DFT results

K2RbYI6 (space group R3) by PBEsol (remark: without LO-TO splitting) → highest phonon wavenumber at q = 0 (without LO–TO splitting) 159 cm^-1
Rh2O3(II)-type In$_2$O$_3$, -3% biaxial strain in the (010) plane by HSE06 (remark: without LO-TO splitting) → highest phonon wavenumber at q = 0 (without LO–TO splitting) 661 cm^-1 [experiment: unstrained In2O3 (cubic bixbyite, Ia-3): highest zone-centre phonon 628 cm⁻¹ (powder, 300 K, Raman scattering)]